Crystal & Space group & Case & Theory & Remark & Result & measured \\
\hline
MgCdTe2 & P3m1 & - & HSEsol & - & calculated widest gap near the Fermi level 2.062 eV; calculated gap between filled and empty levels 2.062 eV & - \\
Ag3O4 & P21/c & (010) surface, 4.6 Å film & DFT (PBE) & - & work function 6.3 eV & - \\
zinc-blende AlAs & - & (110) facet, 10.0 Å film & DFT (PBE) & - & ionization energy 5.2 eV & AlAs (F-43m): ionisation energy = 6 eV \\
MgMnGe & - & slab cut parallel to the (001) plane, about 13 Å thick, with Cd for the outermost Mg & r2SCAN meta-GGA & doubtful & density of states within about 0.2 eV of the Fermi level 0.544 states/eV per atom; spin polarisation near the Fermi level 12.55 % & - \\
α-CaH2 & - & (010) facet, 7.1 Å film & DFT (PBE) & - & ionization energy 4.6 eV & - \\
β-BaCu2S2 & - & (100) facet, 5.8 Å film & DFT (PBEsol) & - & surface energy 0.9 J/m2 & - \\
Y2Al3As2 & - & (001) film, about 14 Å thick (on the ordered crystal's own axes), with P for the outermost As & PW91 & - & density of states within about 0.2 eV of the Fermi level 0.334 states/eV per atom & - \\
CdInAlO4 & R3m, no. 160 & under +1.5% of biaxial strain in the (0001) plane (on the ordered crystal's own axes) & DFT-LDA & - & calculated widest gap near the Fermi level 1.056 eV; calculated gap between filled and empty levels 1.056 eV & - \\
BaFe2P2 & I4/mmm, no. 139 & (101) facet, 14.5 Å film & revPBE & doubtful & density of states within about 0.2 eV of the Fermi level 0.722 states/eV per atom & - \\
Sn3S5Se & R3, no. 146 & atomically thin sheet, 2 layers & PBEsol+D3(BJ) & - & calculated band gap 1.2 eV & - \\
Sc2In2GaN5 & R3m, no. 160 & neutral nitrogen self-interstitial, 30-atom cell, from the pure elements & optB88-vdW & doubtful: it includes the strain energy of another functional's geometry & formation energy 3.2 eV & - \\
Sn3S4Se2 & - & chlorine-for-sulfur substitution (site 2 of 4) in a sheet, 1 in 12 & DFT (PBE) & doubtful & work function 5.3 eV & - \\
alpha-quartz GeO2 & P3221 & - & r2SCANh & - & calculated widest gap near the Fermi level 4.813 eV; calculated gap between filled and empty levels 4.813 eV & band gap = 6.6 eV (hexagonal, quartz type) \\
PdBr2 & R-3m, no. 166 & - & DFT-LDA & - & volume 22 Å³/atom & PdBr2 (C2/c): volume = 27.39 Å³/atom (diffraction) \\
TiVP4O14 & P1 & - & PBE+U & - & net magnetic moment 0.1 μB/atom & - \\
SbInSeTe2 & - & atomically thin sheet & DFT (PBEsol) & doubtful & electron affinity 4.3 eV & - \\
MgZn5O6 & R3, no. 146 & neutral oxygen vacancy (site 1 of 4), 24-atom cell, from the pure elements & SevenNet-0 (machine-learned potential) & - & formation energy 5.0 eV & - \\
Sc2AlIn2GaN6 & C2 & - & DFT (PBE) & doubtful: it includes the strain energy of another functional's geometry & formation energy -0.6 eV/atom & - \\
B3 AlSb & - & (110) facet, 13.1 Å film & revPBE+D3 & - & electron affinity 4.0 eV & electron affinity = 3.6 eV (single crystal, (110) face, 300 K) \\
β-Sn3N4 & P63/m, no. 176 & (0001) facet, 6.9 Å film & DFT (PBEsol) & doubtful: it includes the strain energy of another functional's geometry & surface energy 1.6 J/m2 & - \\
α-GeSe & Pnma, no. 62 & atomically thin sheet, 1 layer & HSE06@PBE & - & electron affinity 3.1 eV & GeSe (Pnma): electron affinity = 4.27 eV (ionisation energy less the band gap) \\
ZrGe & P63/mmc, no. 194 & - & DFT (PBEsol) & - & volume 21 Å³/atom & - \\
r-BN & - & atomically thin sheet, 2 layers & DFT-LDA & doubtful & ionization energy 6.1 eV & - \\
InGa3Se4 & P3m1, no. 156 & neutral indium vacancy, 32-atom cell, from the pure elements & PBEsol+D3 & doubtful: it includes the strain energy of another functional's geometry & formation energy 3.2 eV & - \\
CuSn4 & Ccce, no. 68 & (110) facet, 11.3 Å film & DFT (PBE) & - & density of states within about 0.2 eV of the Fermi level 0.465 states/eV per atom & - \\
InAs & P3m1 & neutral In interstitial, 36-atom cell, As-rich & r2SCAN meta-GGA & doubtful: it includes the strain energy of another functional's geometry & formation energy 3.0 eV & - \\
CoRu & - & slab cut parallel to the (001) plane, about 12 Å thick, with Al for the outermost Ru & optB88-vdW & doubtful & work function 4.5 eV & - \\
In2GaAlN4 & P3m1, no. 156 & (11-20) facet, 5.1 Å film & TPSS & doubtful: it includes the strain energy of another functional's geometry & surface energy 1.4 J/m2 & - \\
Zr & Cmcm, no. 63 & - & EAM (force field) & - & volume 23 Å³/atom & Zr (Im-3m): volume = 23.72 Å³/atom (diffraction) \\
NbW3Se8 & P-6m2, no. 187 & arsenic-for-selenium substitution (site 2 of 4), 1 in 24 & r2SCAN meta-GGA & - & density of states within about 0.4 eV of the Fermi level 0.329 states/eV per atom & - \\
NaLiAsPN4 & I-4, no. 82 & (100) facet, 12.4 Å film & DFT (PBE) & doubtful: it includes the strain energy of another functional's geometry & surface energy 1.5 J/m2 & - \\
SrPd2PAs & P4mm, no. 99 & potassium-for-strontium substitution, 25% K & DFT (PBE) & - & density of states within about 0.4 eV of the Fermi level 0.398 states/eV per atom & - \\